First-principles data

Crystal, Symmetry, Functional, Result, experiment
tetragonal PdS, -, r2SCAN0, calculated smallest direct gap 1.89 eV, band gap = 1.6 eV
columbite NiNb₂O₆, -, PBE0, calculated bandgap energy 5.0 eV, band gap = 2.2 eV (columbite-type orthorhombic)
NaCl-type YbTe, -, B3LYP, orientation-averaged shear modulus G 25.1 GPa; isotropic Young's modulus 60.9 GPa; aggregate Poisson's ratio 0.214; C11 80.8 GPa; C12 12.8 GPa; C13 12.8 GPa, -
Ti5Si3, P63/mcm, vdW-DF-cx, orientation-averaged shear modulus G 97.4 GPa; isotropic Young's modulus 239 GPa; aggregate Poisson's ratio 0.229; C11 293 GPa; C12 118 GPa; C13 56.8 GPa, "shear modulus = 96 GPa (single crystal, Hill average of elastic constants measured by resonance), Young's modulus = 225 GPa (Mn5Si3 type), Poisson's ratio = 0.22 (hexagonal D88 (Mn5Si3 type), single crystal, derived from measured single-crystal elastic constants), C11 = 285 GPa (hexagonal Ti5Si3, 298 K), C12 = 106 GPa (single crystal, rectangular parallelepiped resonance), C13 = 53 GPa"